{"compound": "trigonal IrAl", "space_group": "P3m1, no. 156", "system": "-2% biaxial strain parallel to (0001)", "experiment": "unstrained IrAl (Pm-3m): density = 13.709 g/cm³ (X-ray)", "method": "DFT-PBE", "lattice constant a [Å]": 2.805, "lattice constant c [Å]": 16.69, "calculated density [g/cm^3]": 12.80, "mean nearest-neighbor separation [Å]": 2.565, "shortest bond length from Ir to its first coordination sphere [Å]": 2.531, "distance from Ir to its farthest first-shell neighbor [Å]": 2.862}
{"compound": "rhombohedral Co4NiSi10", "space_group": "R-3m, no. 166", "method": "DFT-PBEsol", "volume per atom [Å³ per atom]": 12.6}
{"compound": "hexagonal TcN", "space_group": "P6_3/mmc, no. 194", "method": "DFT-PBEsol", "N(E) within ~0.2 eV of E_F [states/eV per atom]": 0.649, "average Fermi velocity [10⁵ m/s]": 5.487}
{"compound": "orthorhombic NbSi2CGe2", "space_group": "Imm2, no. 44", "method": "PET-OMat-S (machine-learned potential)", "incompressibility [GPa]": 100}
{"compound": "trigonal PbSiGe2", "space_group": "P3m1, no. 156", "system": "in the unit cell of SnSiGe2", "method": "DFT-PBE", "N(E) within ~0.2 eV of E_F [states/eV per atom]": 0.179}
{"compound": "orthorhombic B3NP2", "space_group": "Imm2, no. 44", "system": "+2% biaxial strain parallel to (100)", "method": "GFN1-xTB (tight binding)", "calculated lowest direct bandgap [eV]": 2.306}
{"compound": "rhombohedral CoZnOTe", "space_group": "R3m, no. 160", "system": "(0001)-plane biaxial strain: +1%, cell clamped out of plane", "method": "optB86b-vdW", "N(E) within ~0.2 eV of E_F [states/eV per atom]": 0.522, "average Fermi velocity [10⁵ m/s]": 2.313}
{"compound": "PbSnI6", "system": "sheet, +4.8% biaxial strain in its plane", "method": "DFT-PBEsol", "CBM depth below vacuum [eV]": 5.25}
{"compound": "rhombohedral Al2PAs", "space_group": "R3m, no. 160", "method": "DFT-HSE06", "calculated lowest direct bandgap [eV]": 2.912}
{"compound": "Bi-2212 (Bi2Sr2CaCu2O8)", "space_group": "I4/mmm, no. 139", "method": "LDA (VWN)", "remark": "doubtful", "N(E) within ~0.4 eV of E_F [states/eV per atom]": 0.166}
{"compound": "Ru4HfTaSi4", "space_group": "P4/mmm", "method": "DFT-PBEsol", "N(E) within ~0.2 eV of E_F [states/eV per atom]": 0.568}
{"compound": "AlSb", "space_group": "Cmcm", "system": "+1.5% uniaxial strain along [010]", "experiment": "unstrained AlSb (F-43m): highest zone-centre phonon = 319 cm⁻¹ (infrared reststrahlen reflectivity)", "method": "PET-OMat-S (machine-learned potential)", "remark": "without LO-TO splitting", "highest-frequency Γ mode without LO–TO splitting [1/cm]": 236}
{"compound": "trigonal MgMn3S4", "space_group": "P-3m1, no. 164", "system": "at 1.5 gigapascals", "method": "SevenNet-l3i5 (machine-learned potential)", "volume per atom [Å³ per atom]": 16.7}
{"compound": "tetragonal NaReS4", "space_group": "I4_1/amd, no. 141", "method": "SCAN", "volume per atom [Å³ per atom]": 27.6}
{"compound": "Ba2TiSnO6", "space_group": "P4/mmm", "system": "at 4 GPa", "method": "PBE+U", "remark": "doubtful", "orientationally averaged effective hole mass (harmonic average) [m0]": 1.070}
{"compound": "rhombohedral LaBiFe2O6", "space_group": "R3, no. 146", "system": "-1.6% biaxial strain parallel to (0001)", "method": "DFT-r2SCAN", "largest local magnetic moment (spin contribution) [μ_B]": 3.911, "strain energy [meV atom⁻¹]": 6.916, "⟨σ_∥⟩ (tension positive) [GPa]": -5.632}